Computed values

rock-salt SrS in Fm-3m, cubic by r2SCAN meta-GGA -> electron effective mass m* 0.42 m0
HfZr3O8 in Immm by r2SCAN meta-GGA -> volume per atom 12.8 A^3/atom
NbN in I41md, tetragonal, sulfur-on-nitrogen substitution (S_N), 1 out of 18 by DFT (PBE) -> lattice constant a 2.934 Å, unit-cell parameter c 10.40 Å, mean dopant-site bond length (CN = 6) 2.361 Å, change in cell volume per atom 2.381 %
Al2Ga3PSb4 in Cm, monoclinic by PET-OMat-S (machine-learned potential) -> volume per atom 28.1 A^3/atom
SnGa in I-4m2, tetragonal by DFT (PBEsol) -> DOS within ~0.4 eV of EF 0.551 states/eV per atom
Ti8CN3 (100) in Cmmm, orthorhombic, film thickness 7.0 Å by DFT-LDA (remark: doubtful: it includes the strain energy of another functional's geometry) -> surface energy γ 2.94 J/m^2
stolzite (WPbO4), (001) surface plane, film thickness 11.9 Å by DFT (PBEsol) -> mean nearest-neighbour (NN) spacing 1.918 Å, separation of the film's two opposite outermost atomic planes 10.64 Å, separation of the closest pair of atoms 1.760 Å
TiHf3N4 in Pmm2, orthorhombic, neutral nitrogen vacancy (V_N) (next to 5 Hf and 1 Ti), 32 atoms per supercell, pure elements as reference by DFT (PBE) -> defect formation enthalpy ΔHf 3.30 eV
PbFCl in Pmmn, orthorhombic, selenium-on-fluorine substitution (Se_F), -2% (100) epitaxial strain, dopant fraction 1/8 by DFT (PBE) -> M_tot per cell 0.932 μB, largest on-site spin moment 0.424 μB
B2 CoGa in Pm-3m, (110) surface, 12.2 Å film by DFT (PBE) -> electron work function 4.80 eV
GaScN2 (11-20) in P3m1, trigonal, film thickness 5.0 Å by DFT (PBEsol) -> EA 2.91 eV
Si2GeO6 in C222, orthorhombic by DFT (PBE) -> calculated band gap 4.68 eV
Cu in Fm-3m by DFT (PBEsol) -> volume per atom 11.3 A^3/atom [measured: volume 11.79 Å³/atom (293 K, diffraction)]
orthorhombic Sb2Se3 in Pnma, orthorhombic, free-standing 2D crystal, 2 ML by r2SCAN meta-GGA -> EA 4.34 eV [measured: Sb2Se3 (Pnma): electron affinity 4.15 eV]
alpha-SnO in P4/nmm, tetragonal, free-standing 2D crystal, 3 ML by vdW-DF-C09 -> calculated direct band gap 1.837 eV [measured: bulk SnO (P4/nmm): smallest direct gap 2.5 eV]
Ge3SeS5 in C2, monoclinic by DFT (PBE) -> density ρ 2.750 g cm⁻³, mean nearest-neighbour (NN) spacing 2.265 Å, lattice constant a 11.40 Å, cell parameter along the b axis 8.454 Å, unit-cell parameter c 12.78 Å, conventional unit cell angle β 116.4 °
Al5In2PAs6 in P1, triclinic, neutral arsenic vacancy (V_As) (site 4 of 6), 28-site supercell by PBE+D3 (remark: doubtful) -> M_tot per cell 0.333 μB, largest on-site spin moment 0.025 μB
LiNbO3-type FeScO3, neutral scandium vacancy (V_Sc), 40 atoms per supercell, pure elements as reference by DFT (PBE) -> defect formation enthalpy ΔHf 9.11 eV
wurtzite AlAs (11-20), film thickness 10.0 Å by PBE0@PBE -> EA 3.37 eV [measured: AlAs (F-43m): electron affinity 3.5 eV (approximate value)]
CdZn3O4 in Cm, In substituting for Zn (site 5 of 6), 1 in 12 by PET-OMat-S (machine-learned potential) -> substitution energy E_sub 0.33 eV
HfZr2SiO8 in I-4, neutral O interstitial, 24-atom cell by DFT (PBEsol) -> largest displacement of a host atom 0.432 Å
Pb3C2Ge in C2221, orthorhombic by r2SCAN meta-GGA (remark: doubtful: it includes the strain energy of another functional's geometry) -> heat of formation 1.08 eV/atom
SnGe3 in P3m1, trigonal by revTPSS -> DOS within ~0.4 eV of EF 0.126 states/eV per atom
MoSeTe in P63mc, hexagonal by GLLB-SC -> electron effective mass m* 0.54 m0